Within r2SCAN+D3(BJ), the (110) surface of LiI (Fm-3m) (17.0 Å film) is found to have an ionization energy of 6.2 eV. In experiments on LiI (Fm-3m), the ionisation energy is 7.3 eV (photoemission threshold).
Within HSE06@PBE, I substituting for Cl in a sheet of ZrNCl (1 in 8) (remark: doubtful) is found to have an ionization energy of 7.0 eV.
Within AM05, a thin film exposing the (100) face of Ga₂O₃ (gallium oxide) (about 12 Å thick) is found to have an ionization energy of 7.1 eV.
A freestanding sheet of WMoS₂Se₂ (Cm, no. 8) (2 layers) was studied in HSE06@PBE (remark: doubtful), where its ionization energy equals 5.3 eV.
A freestanding sheet of TiS₃ (titanium sulfide) (P2₁/m, no. 11) (2 layers) was studied in r2SCAN+D3(BJ), where its ionization energy equals 5.6 eV.
Within HSE06@PBE, the (010) surface of GeSi₂N₄ (P2₁/m, no. 11) (6.0 Å film) is found to have an ionization energy of 7.1 eV.
The (11-20) surface of InGaZnO₄ (indium gallium zinc oxide) (R3m, no. 160) (8.4 Å film) was studied in PBE, where its ionization energy equals 6.1 eV.
A freestanding sheet of 2H-SnS₂ (P-3m1, no. 164) (1 layer) was studied in PBE+D3(BJ), where its ionization energy equals 6.8 eV. In experiments on SnS2 (P-3m1), the ionisation energy is 6.54 eV.
Within r2SCAN, the (110) surface of chalcopyrite CuGaSe₂ (I-42d, no. 122) (3.9 Å film) is found to have an ionization energy of 5.8 eV.
The (001) surface of CdSnO3 (C2/m) (14.1 Å film) was studied in PBE, where its ionization energy equals 6.9 eV.
Within PBEsol+D3(BJ), a freestanding sheet of 2H epsilon-GaSe (2 layers) is found to have an ionization energy of 5.3 eV. In experiments on GaSe (P-6m2), the ionisation energy is 5.4 eV (ultraviolet photoemission in ultrahigh vacuum).
A sheet of CrBr2Cl was studied in PBE, where its ionization energy equals 6.3 eV.
Within rSCAN, the (10-10) surface of wurtzite AlAs (3.5 Å film) is found to have an ionization energy of 5.9 eV. As measured, AlAs (F-43m) has an ionisation energy of 6 eV.
The (110) surface of zinc-blende GaN (F-43m, no. 216) (4.8 Å film) was studied in PBE, where its ionization energy equals 5.4 eV. Measurements on GaN (P63mc) find an ionisation energy of 7.5 eV (p-type; sum of electron affinity and band gap).
The (11-20) surface of MgZn₂O₃ (magnesium zinc oxide) (P3m1, no. 156) (4.8 Å film) was studied in PBE+D3(BJ), where its ionization energy equals 5.7 eV.
A thin film exposing the (100) face of ZnO (zinc oxide) (about 11 Å thick, with Cd for the outermost Zn) was studied in r2SCAN, where its ionization energy equals 5.5 eV.
Within HSE06, the (100) surface of LaCuOSe (P4/nmm, no. 129) (6.0 Å film) is found to have an ionization energy of 3.9 eV.
The point defect Ge_B in a sheet of BP (1 in 16) was studied in PBE (remark: doubtful), where its ionization energy equals 5.0 eV.
Within HSE06@PBE, a freestanding sheet of BiSbI₆ (R3, no. 146) (2 layers) is found to have an ionization energy of 6.5 eV.
The (10-10) surface of AlInO₃ (aluminum indium oxide) (P6₃/mmc, no. 194) (11.4 Å film) was studied in r2SCAN, where its ionization energy equals 5.7 eV.
The (010) surface of Ta₂O₅ (tantalum oxide) (Cmmm, no. 65) (6.5 Å film) was studied in HSE06@PBE, where its ionization energy equals 6.8 eV.
Within PBE, the (11-20) surface of Ga3PAsSb (P3m1) (6.1 Å film) is found to have an ionization energy of 4.9 eV.
The (100) surface of In₄GaSb₅ (indium gallium antimonide) (Imm2, no. 44) (9.1 Å film) was studied in PBEsol, where its ionization energy equals 4.6 eV.
Within HSE06@PBE, the (110) surface of ZrGeTe₄ (Cmc2₁, no. 36) (7.7 Å film) is found to have an ionization energy of 5.0 eV.